With PBEsol, we obtain for rhombohedral PdIr(11-20) (space group R-3m) (8.2 Å thick) a work function of 5.0 eV.
With vdW-DF, we obtain for orthorhombic NbTiO4(100) (space group Cmmm) (9.9 Å thick) a work function of 4.9 eV.
Calculations on orthorhombic WNb(110) (space group Cmme) (9.2 Å thick) with PBE yield a work function of 4.0 eV.
With PBEsol, we obtain for dhcp Co(0001) (13.9 Å thick) a work function of 5.2 eV. Measurements on Co (hcp, P63/mmc) find a work function of 5.1 eV ((0001) face, 300 K, photoemission).
With r2SCAN, we obtain for monoclinic NiPdSi2(001) (space group P21/m) (5.9 Å thick) a work function of 4.6 eV.
With r2SCAN, we obtain for orthorhombic CoSc3C4(100) (space group Immm) (8.5 Å thick) a work function of 4.0 eV.
With PBEsol, we obtain for hexagonal TiMgB4(11-20) (space group P6/mmm) (9.0 Å thick) a work function of 4.5 eV.
With PBEsol, we obtain for orthorhombic NiPtGeSi(100) (space group Pmn21) (7.0 Å thick) a work function of 4.9 eV.